Simulation summary

LuNbO$_4$ (P-4m2, no. 115); MACE-MPA-0 (machine-learned potential); V/N 11.3 Å³/atom
La$_3$In$_4$Ge (I4/mcm, no. 140), +0.75% biaxial strain in the (110) plane; CHGNet 0.3.0 (machine-learned potential); V/N 28.9 Å³/atom
Be$_3$ZnSe$_4$ (R3m, no. 160); MACE-MPA-0+D3(BJ) (machine-learned potential); V/N 18.4 Å³/atom
InGa2AlO6 (R3); MACE-MPA-0 (machine-learned potential); V/N 10.4 Å³/atom
Hg$_4$As$_2$S (P4/mmm, no. 123); PET-OMat-S (machine-learned potential); V/N 25.6 Å³/atom
Hg2SSe (P3m1), +0.5% uniaxial strain along [0001]; DFT-LDA; V/N 26.5 Å³/atom
TiB$_2$ (P6/mmm, no. 191), at 16 GPa; r²SCAN; V/N 8.1 Å³/atom; vs measured: TiB2 (P6/mmm) at ambient pressure: volume = 8.59 Å³/atom (diffraction)
ZrWO5 (C2), C2 order; MACE-MPA-0 (machine-learned potential); V/N 15.1 Å³/atom